{"formula": "SrAl₂NbO₆ (strontium aluminum niobium oxide)", "sg": "I4̄2m", "xc": "DFT (r2SCAN)", "formation energy [eV per atom]": -3.0}
{"formula": "GeF₂", "sg": "Pnma", "case": "uniaxial strain ∥ [010]: +3%", "xc": "DFT (LDA)", "mean electron effective mass [electron masses]": 1.03}
{"formula": "InAlSb₂ (indium aluminum antimonide)", "sg": "P4̄m2", "case": "uniaxial strain ∥ [001]: +1.6%", "xc": "DFT (r2SCAN)", "lowest optical phonon at the zone centre (negative if imaginary) [cm⁻¹]": 54.07}
{"formula": "SnSi₃ (tin silicide)", "sg": "P4̄m2", "case": "at the lattice parameters of GeSi₃", "xc": "MACE-MPA-0 (machine-learned potential)", "elastic constant C44 [GPa]": 24.54}
{"formula": "Li₄CSe₆O", "sg": "P31m", "case": "at the lattice parameters of Li₄CS₆O", "xc": "PBE+D4", "calculated band gap [eV]": 0.0}
{"formula": "α-Sn", "sg": "Fd-3m", "expt.": "C11 = 69 GPa (inelastic neutron scattering), C12 = 29 GPa (diamond), C44 = 36.2 GPa (inelastic neutron scattering); Sn (tetragonal (white tin), I41/amd): Young's modulus = 53 GPa; Sn (tetragonal, I41/amd): shear modulus = 18 GPa (298 K)", "xc": "DFT-PBE", "density of states within about 0.2 eV of the Fermi level [states/eV per atom]": 0.083, "shear modulus (Hill average) [GPa]": 20.41, "Young's modulus (Hill average) [GPa]": 51.62, "elastic constant C11 [GPa]": 55.73, "elastic constant C12 [GPa]": 26.93, "elastic constant C44 [GPa]": 25.78}
{"formula": "SrI₂ (strontium iodide)", "sg": "Pnma", "case": "uniaxial strain ∥ [100]: -1.5%", "xc": "DFT-PBE", "energy relative to the unstrained cell [meV/atom]": 0.565, "uniaxial stress, positive in tension [GPa]": -0.254}
{"formula": "TaCo₁₅Al₄ intermetallic", "sg": "P4/mmm", "xc": "DFT-PBE", "lattice constant a [Å]": 3.851, "lattice constant c [Å]": 15.57}
{"formula": "MgMnSe₂ (magnesium manganese selenide)", "sg": "Cm", "xc": "DFT-PBE", "hole mass (harmonic mean over directions) [m_e]": 0.446, "largest spin moment on one atom [μB]": 4.347}
{"formula": "Cd4SSeTe2", "sg": "Pm", "case": "+1.5% biaxial strain in the (001) plane", "xc": "DFT-PBEsol", "volume [Å³ per atom]": 31}
{"formula": "In₃Ga₃Se₄Te₂", "case": "nanosheet", "xc": "HSE06@PBE", "electron affinity [eV]": 4.1}
{"formula": "VN (vanadium nitride)", "sg": "P6₃mc", "case": "at a pressure of 9 GPa", "expt.": "VN (Fm-3m) at ambient pressure: volume = 8.77 Å³/atom (diffraction)", "xc": "MACE-MPA-0 (machine-learned potential)", "volume [Å³ per atom]": 10}
{"formula": "CaGa2P2", "sg": "R-3m", "xc": "SCAN", "calculated band gap [eV]": 0.3}
{"formula": "WSiO₄", "sg": "I4̄m2", "xc": "DFT-PBE", "formation energy [eV per atom]": -1.9}
{"formula": "fcc Al", "expt.": "shear modulus = 26 GPa (typical value), Poisson's ratio = 0.34 (face-centered cubic), longitudinal speed of sound = 6.4 km/s (isotropic material), transverse speed of sound = 3.04 km/s (polycrystal, 295 K), Debye temperature = 398 K (representative value)", "xc": "DFT (r2SCAN)", "remark": "doubtful", "shear modulus (Hill average) [GPa]": 46.64, "Poisson's ratio (Hill average)": 0.288, "longitudinal speed of sound in a polycrystal [km/s]": 7.447, "transverse speed of sound in a polycrystal [km/s]": 4.063, "elastic Debye temperature [K]": 537.0}
{"formula": "AuP (gold phosphide)", "case": "nanosheet", "xc": "DFT-PBE", "calculated band gap [eV]": 0.0}